formula; space group; case; functional; remark; calculated cell absorber Eg [eV]; expt.
Cs2HgSe2; Pbam; -; HSE06, with r2SCAN's spin-orbit correction; -; 2.76; optical gap 3.0 eV (at an unstated temperature, by diffuse reflectance, on a powder)
LiGeCl3; R3c; -; HSE06, with r2SCAN's spin-orbit correction; -; 4.82; -
YAlSe3; Pm; light: 520, lifetime: 1, gap: HSE06, bands: semilocal, shift: -0.23; HSE06, with r2SCAN's spin-orbit correction and a shift set by hand; with an input set by hand; 2.14; -
zinc-blende CdTe; F-43m; -; HSE06, with r2SCAN's spin-orbit correction; -; 1.31; band gap 1.4 eV (p-type electrode)
Ag3SbTe3; Pnma; light: sun, lifetime: 1, gap: HSE06, bands: semilocal; HSE06, with r2SCAN's spin-orbit correction; -; 1.24; -
SmHO; P4/nmm; light: 405, lifetime: 1, gap: HSE06, bands: semilocal; HSE06, without spin-orbit coupling; 4f levels left out; 3.01; -
BaSiP2; C2/c; -; HSE06, with r2SCAN's spin-orbit correction; -; 1.41; -
LaIrO3; Pnma; -; HSE06, with r2SCAN's spin-orbit correction; -; 2.22; -
ordered In0.75Al0.25N; Cm; -; HSE06, with r2SCAN's spin-orbit correction; -; 1.42; -
Zn2Sn2As3P; C2; -; HSE06, with r2SCAN's spin-orbit correction; -; 0.90; -
LaZnPO; P4/nmm; -; HSE06, with r2SCAN's spin-orbit correction; -; 1.45; band gap 1.5 eV (approximate)
Li2SnS3; C2/c; light: 520, lifetime: 1, gap: HSE06, bands: semilocal, shift: -0.03; HSE06, with r2SCAN's spin-orbit correction and a shift set by hand; with an input set by hand; 2.27; band gap 2.38 eV (monoclinic)
Cd2ZnSe2S; Cmc2_1; -; HSE06, with r2SCAN's spin-orbit correction; -; 1.91; -
Te2Br2Cl2; P1; -; HSE06, with r2SCAN's spin-orbit correction; -; 1.72; -
ErZnAsO; P4/nmm; -; HSE06, without spin-orbit coupling; 4f levels left out; 1.74; -
Ba3Si2As4; C2/c; -; HSE06, with r2SCAN's spin-orbit correction; -; 1.35; -
Cu2SiSe3; Cc; -; HSE06, with r2SCAN's spin-orbit correction; -; 1.43; -
tetragonal TlInTe2; I4/mcm; -; HSE06, with r2SCAN's spin-orbit correction; -; 0.85; band gap 0.86 eV (indirect)
CuGa2AsTe2; I-4m2; -; HSE06, with r2SCAN's spin-orbit correction; -; 0.80; -
orthorhombic Cu2ZnSiS4; -; -; HSE06, without spin-orbit coupling; -; 2.72; band gap 2.94 eV (orthorhombic, wurtzite-derived)
Mg2Cd3TeS4; I-4m2; -; HSE06, with r2SCAN's spin-orbit correction; -; 1.65; -
CaGeTe2; Pm; -; HSE06, with r2SCAN's spin-orbit correction; -; 1.15; -
layered LiNbO2; -; light: 638, lifetime: 1, gap: G0W0, bands: semilocal; G₀W₀@r2SCAN, with r2SCAN's spin-orbit correction; -; 2.41; -
Nd2MgZnAs2O2; P-4m2; -; HSE06, without spin-orbit coupling; 4f levels left out; 1.78; -